C10H22N4O8 (P1): calculated and measured properties

### Volume
| source | value | notes |
|---|---|---|
| expt. | 8.71 Å³/atom | 293 K, diffraction |
| r2SCAN+rVV10 | 8 Å³/atom | calculated |